DFT results

EuPb3 [Pm-3m]
functional: LDA
remark: not the ground state
net spin moment: 1.74 Bohr magnetons per atom

wurtzite GeC
functional: GGA-PBE
theoretical smallest direct gap: 2.772 eV

Al$_{2}$CuAgS$_{4}$ [I-4]
functional: GGA-PBE
elastic stiffness c13: 60.81 GPa
elastic stiffness c33: 95.71 GPa
elastic stiffness c44: 35.54 GPa
VRH Poisson's ratio: 0.331
polycrystalline longitudinal elastic wave velocity v$_{l}$: 5.448 km/s
v$_{t}$ (polycrystal): 2.735 km/s

GeSn$_{5}$N$_{8}$ [Pm], +4.5% [001]/[010] shear strain
functional: GLLB-SC
theoretical smallest direct gap: 1.220 eV

AlGa$_{2}$As$_{3}$ [P3m1], -0.75% (0001) biaxial strain
functional: GGA-PBEsol
ε$_{⊥}$ (normal to the (0001) plane): 0.366 %

Mg2AlNbS6 [R3]
functional: GGA-PBE
electron effective mass m*: 0.76 mₑ

Ni$_{2}$Co$_{2}$GeSi$_{3}$ [Pm], -1.5% (100) biaxial strain
functional: GFN1-xTB (tight binding)
strain energy: 2.181 meV per atom
average in-plane stress (tensile positive): -1.837 GPa

VKSO$_{6}$ [P2$_{1}$2$_{1}$2$_{1}$], +1.8% [100]/[010] shear strain
functional: revPBE
theoretical bandgap: 1.80 eV

Al$_{2}$GaN$_{3}$ [P3m1], ordering with P3m1 symmetry, 17% of pairs unlike
functional: PBEsol+D3(BJ)
remark: doubtful: it includes the strain energy of another functional's geometry
total-energy difference E − E(ordered P63mc): -0.383 meV per atom

SnBiSbTe4, sheet
functional: GGA-PBE
reciprocal of the direction-averaged inverse hole effective mass: 0.723 mₑ

Sn$_{4}$GeS$_{3}$Te$_{2}$ [Cm], uniaxial strain ε = +4.5% along [010]
functional: GGA-PBEsol
lattice parameter b: 4.346 Å
mass density: 5.761 g/cm³

GeSSe [P3m1]
functional: PBE+D3
remark: without LO-TO splitting
highest phonon wavenumber at q = 0 (without LO–TO splitting): 349 cm^-1

GdYO$_{3}$ [P3m1], uniaxial strain ε = -1% along [1-100]
functional: GGA-PBEsol
average Poisson strain: 0.445 %

GaTe [P63/mmc], on the lattice of GaSe
functional: r2SCAN+D4
electronic density of states near the Fermi level (within about 0.2 eV): 0.028 states/eV per atom

HfFe6Ge6-type Sn$_{6}$Mn$_{6}$Lu, (0001) plane strained biaxially by +2%, remaining dimensions unchanged
functional: WC
electronic density of states near the Fermi level (within about 0.4 eV): 0.671 states/eV per atom
spin polarization P close to the Fermi level: -16.23 %
max. atomic spin moment m$_{s}$: 2.461 μB
observed: unstrained Sn6Mn6Lu (P6/mmm): ordered moment = 2.15 μB (for Mn, 2 K, neutron diffraction)

Mg10AlAs [Amm2], +1.2% uniaxial strain along [010]
functional: MACE-MPA-0 (machine-learned potential)
strain energy: 0.255 meV per atom
uniaxial normal stress (compression negative): 0.291 GPa

trigonal Se [P3221], at 6 GPa
functional: PBE+D3(BJ)
(V − V$_{0}$)/V$_{0}$: -13.56 %

Ge$_{3}$Si$_{11}$ [R3m]
functional: GGA-PBEsol
theoretical smallest direct gap: 0.968 eV

Nb$_{3}$TaP$_{4}$ [C2/m]
functional: MACE-MPA-0 (machine-learned potential)
bulk modulus B$_{0}$: 109 GPa

Nb$_{5}$Hf$_{3}$C$_{2}$N$_{6}$ [Amm2], (001) plane strained biaxially by +2%, remaining dimensions unchanged
functional: r²SCAN
mean nearest-neighbor separation: 2.218 Å
minimum first-shell distance around N: 2.197 Å
distance from nitrogen to the furthest atom in its first coordination sphere: 2.398 Å

hcp Au [P6$_{3}$/mmc]
functional: GGA-PBEsol
frequency of the lowest Γ-point optical mode (negative values denote imaginary frequencies): 40.55 cm^-1

NiCoIrSi$_{6}$ [I4mm]
functional: GGA-PBE
electronic density of states near the Fermi level (within about 0.2 eV): 0.284 states/eV per atom

NiFe$_{3}$B$_{2}$ [Fmm2], +3.38% [001]/[100] shear strain
functional: LDA
electronic density of states near the Fermi level (within about 0.2 eV): 0.989 states/eV per atom
spin polarization P close to the Fermi level: -21.35 %
max. atomic spin moment m$_{s}$: 1.753 μB

Cd$_{4}$S$_{3}$Se [Amm2]
functional: GGA-PBE
length of lattice vector a: 4.242 Å
lattice parameter b: 8.487 Å
lattice parameter c: 12.00 Å
mass density: 4.805 g/cm³
mean nearest-neighbor separation: 2.582 Å
minimum first-shell distance around Cd: 2.563 Å